GGA-PBEsol run on α-CsCl (Pm-3m) finished: volume per atom = 33.5 Å³/atom [observed: volume = 34.84 Å³/atom (diffraction)]
PET-MAD-S 1.6 (machine-learned potential) run on Ga2InAlSbAs3 (No. 6) finished: volume per atom = 25.7 Å³/atom
PET-OMat-S+D3(BJ) (machine-learned potential) run on Sn3ZrHfS5Se5 (No. 156) finished: volume per atom = 23.8 Å³/atom
r²SCAN run on Li2AgGe (R-3m) finished: volume per atom = 15.2 Å³/atom [observed: volume = 15.20 Å³/atom (150 K, diffraction)]